DFT results

formula & space group & system & method & remark & formation energy from the elements [eV/atom] & measured \\
\hline
MnNa₂O₃ & C2/m & - & optB86b-vdW & not the ground state; doubtful: it includes the strain energy of another functional's geometry & -1.90 & - \\
RbKMnF4 & I4mm & - & DFT-PBE & - & -2.57 & - \\
GaBSb2 & P-6m2 & - & PET-OMat-S (machine-learned potential) & doubtful: it includes the strain energy of another functional's geometry & 0.78 & - \\
In3Al3As2Sb4 & P3m1 & - & DFT (r2SCAN) & - & -0.31 & - \\
Ir₃RuO₈ & R3̄ & - & vdW-DF2 & - & -1.15 & - \\
Sc5AlN6 & C2/m & - & DFT (r2SCAN) & - & -2.01 & - \\
Hf₂BiKO₆ & C2/m & - & DFT-PBE & - & -2.52 & - \\
ZrSi₂N₄ & I4̄2d & - & LAK & doubtful: it includes the strain energy of another functional's geometry & -1.29 & - \\
GeFe₂O₄ & I4̄2m & - & AM05 & not the ground state; doubtful: it relaxed to a cell whose proportions differ from the given one's by over 8% & -1.03 & - \\
W₃NbS₃Se₅ & Pm & - & r2SCAN+rVV10 & doubtful: it includes the strain energy of another functional's geometry & -0.80 & - \\
YMg₂CP & P4mm & - & PET-OMAD-S (machine-learned potential) & - & -0.47 & - \\
Mn₂PI & Cm & - & DFT-PBE & - & -0.20 & - \\
Al₄NiCo & P4/nmm & - & DFT (r2SCAN) & doubtful: it includes the strain energy of another functional's geometry & -0.33 & - \\
ReNa₂Se₄ & P6̄2m & - & DFT (r2SCAN) & doubtful: it includes the strain energy of another functional's geometry & -0.51 & - \\
Ga₈N₅P₃ & P3m1 & - & PET-OMat-S (machine-learned potential) & - & -0.26 & - \\
TaYO₄ & P4̄m2 & - & DFT-PBE & - & -3.06 & TaYO4 (M' monoclinic, P2/c): formation enthalpy -2067 kJ/mol (powder, 298 K, oxide melt solution calorimetry with literature oxide enthalpies) \\
beta-Si₃N₄ & P6₃/m & initial symmetry P63/m & PET-OMat-S (machine-learned potential) & - & -1.16 & formation enthalpy -828 kJ/mol (powder, 298.15 K, fluorine combustion calorimetry) \\
Bi₅Sb₃Se₁₂ & Pm & - & DFT (r2SCAN) & - & -0.36 & - \\
GaSbSTe₂ & Pm & - & MACE-MPA-0 (machine-learned potential) & - & -0.24 & - \\
ordered Hg₀.₅Zn₀.₅Te & P6₃mc & - & MACE-MPA-0+D3(BJ) (machine-learned potential) & - & -0.22 & - \\
Ti₂SnBa₃O₉ & P4/mmm & - & DFT-PBE & - & -2.78 & - \\
MgCu₂SiSe₄ & P3̄m1 & - & MACE-MPA-0 (machine-learned potential) & - & -0.25 & - \\
NbYO₄ & Pmc2₁ & - & DFT-PBE & - & -3.05 & - \\
Ru₂ScKO₆ & P4/mmm & - & DFT-PBEsol & - & -1.58 & - \\